Formula & Space group & System & measured & Theory & Remark & Result \\
\hline
SnTiZr2Te8 & P2/m & - & - & r2SCAN+D3(BJ) & - & lattice constant a 6.564 Å; lattice constant b 8.068 Å; lattice constant c 6.934 Å \\
NbSi(001) surface & P213 & 10.0 Å thin film & - & WC & - & density of states within about 0.2 eV of the Fermi level 0.587 states/eV per atom \\
In5Hf6Sb(010) surface & Cmmm & 19.8 Å thin film & - & mBEEF & - & work function 4.0 eV \\
SnPt5P & P4/mmm & neutral Vac_Sn defect, 28-atom cell, chemical potentials of the pure elements & - & HSE06 & doubtful: it includes the strain energy of another functional's geometry & defect formation energy 1.6 eV \\
tetradymite-type Bi2Te2Se & R-3m & - & band gap = 0.28 eV (kawazulite, rhombohedral tetradymite-type, 295 K, infrared transmission) & HSE06+D3(BJ) & - & calculated widest gap near the Fermi level 0.497 eV; calculated gap between filled and empty levels 0.497 eV \\
Co4NiCu & P3m1 & (11-20) surface, 3.7 Å film & - & PBEsol & - & work function 4.6 eV \\
Ti3IrO & Cmcm & - & - & HSE06 & - & density of states within about 0.4 eV of the Fermi level 0.454 states/eV per atom \\
GaIr3La2 & R-3m & neutral Ga_Ir defect, calculated in a cell of 24 atoms & - & PBEsol & - & density of states within about 0.4 eV of the Fermi level 0.550 states/eV per atom \\
SnS2 & I41/amd & - & SnS2 (P-3m1): band gap = 2.28 eV (single crystal, p-type, halogen-free vapor transport, 5% excess sulfur) & r2SCAN0 & - & calculated widest gap near the Fermi level 2.911 eV; calculated gap between filled and empty levels 2.911 eV \\
Ag3Au2 & I4/mmm & - & - & HSE06 & - & density of states within about 0.4 eV of the Fermi level 0.217 states/eV per atom \\
GaZnAgTe3(010) surface & Cm & 6.5 Å thin film & - & mTASK & - & calculated band gap 1.9 eV \\
Al4RhYGe2 & R-3m & - & - & PET-OMAD-S (machine-learned potential) & - & elastic constant C44 55.57 GPa; Poisson's ratio (Hill average) 0.265; longitudinal speed of sound in a polycrystal 5.618 km/s; transverse speed of sound in a polycrystal 3.177 km/s; elastic Debye temperature 395.5 K \\
Mg3ZnSn2O8 & Imm2 & neutral Mg interstitial, 28-atom cell & - & r2SCAN & - & calculated widest gap near the Fermi level 1.005 eV; calculated gap between filled and empty levels 1.005 eV \\
sulvanite-type Cu3VTe4 & P-43m & Ti substituting for V, 1 in 4 & - & PBEsol & - & substitution energy -0.8 eV \\
AlGaBa(11-20) surface & P-6m2 & 4.4 Å thin film & - & vdW-DF-C09 & doubtful: the gap is so narrow that the bands may be crossed or inverted & calculated smallest direct gap 0.063 eV \\
BaH4O2I2 & C2/c & S_I defect, 1/8 substitution & - & PBEsol & - & substitution energy 2.4 eV \\
Ga2NiBa(11-20) surface & R-3m & 8.3 Å thin film & - & HSE06 & - & work function 3.0 eV \\
Sn3AlCa4 & I4/mcm & - & - & PET-OMat-S (machine-learned potential) & - & lowest optical phonon at the zone centre (negative if imaginary) 72.39 cm⁻¹ \\
Hf2ZrIrAu2Al3 & Amm2 & - & - & vdW-DF-C09 & - & density of states within about 0.4 eV of the Fermi level 0.565 states/eV per atom \\
BiKTe2(11-20) surface & R-3m & 9.0 Å thin film & - & HSE06 & - & calculated smallest direct gap 2.040 eV \\
Al4Ir5Ta & P4/mmm & - & - & HISS & - & density of states within about 0.4 eV of the Fermi level 0.142 states/eV per atom \\
GaAgSe2 & P-4m2 & - & GaAgSe2 (I-42d): band gap = 1.83 eV & evGW@r2SCAN & - & calculated band gap 0.9 eV \\
Co3IrNb2 & P63/mmc & neutral Vac_Co defect, 36-atom cell, chemical potentials of the pure elements & - & PBEsol & - & defect formation energy 2.2 eV \\
AlGaSb2 & Pmn21 & - & - & HSE06 & - & mean electron mass 0.15 electron masses \\